## NbNiSi (space group P42/mmc)
MACE-MPA-0 (machine-learned potential) results
formation enthalpy: -0.08 eV/atom

## Sn5SiGe6 (space group P3m1)
rSCAN results
formation enthalpy: 0.07 eV/atom

## KNa2CoF6 (space group Fm-3m)
PBEsol results
formation enthalpy: -2.22 eV/atom

## Bi3Y2LuO9 (space group P31m)
SevenNet-0 (machine-learned potential) results
formation enthalpy: -2.36 eV/atom

## Ga4P2NAs (space group Ima2)
PBEsol results
formation enthalpy: -0.26 eV/atom

## ordered Cd2.5Zn0.5PAs (space group Cmmm)
PET-OMat-S (machine-learned potential) results
formation enthalpy: -0.01 eV/atom

## niobium disulfide (space group P63/mmc), atomically thin sheet, 1 layer
PET-OMat-S (machine-learned potential) results
remark: doubtful: it includes the strain energy of another functional's geometry
formation enthalpy: -1.02 eV/atom

## VFeSb (space group F-43m)
LDA results
remark: doubtful: it includes the strain energy of another functional's geometry
formation enthalpy: -0.29 eV/atom

## Co3Cu3Sn2 (space group Pmm2)
PBE results
remark: doubtful: it includes the strain energy of another functional's geometry
formation enthalpy: 0.10 eV/atom

## PdPt3GeSi3 (space group Pm)
PBE results
formation enthalpy: -0.59 eV/atom

## 2H-TaS2 (space group P63/mmc)
MS2 results
remark: doubtful: it includes the strain energy of another functional's geometry
formation enthalpy: -1.09 eV/atom
experimental value: formation enthalpy = -354 kJ/mol (powder, Kubaschewski's thermochemical tables)

## Bi2O2Te (space group I4/mmm)
PBE+D3(BJ) results
formation enthalpy: -0.95 eV/atom

## TaSe2 (space group C2/m), sheet, 1 layer
PBE+D3(BJ) results
formation enthalpy: -0.67 eV/atom

## ordered GeS0.25Se0.25Te0.5 (space group Pm)
LDA results
remark: doubtful: it includes the strain energy of another functional's geometry
formation enthalpy: -0.14 eV/atom

## magnesium orthogermanate (space group I-42d)
MACE-MPA-0+D3(BJ) (machine-learned potential) results
formation enthalpy: -2.51 eV/atom

## ordered Mg0.5Zn0.5Te (space group R3m)
PBEsol results
formation enthalpy: -0.58 eV/atom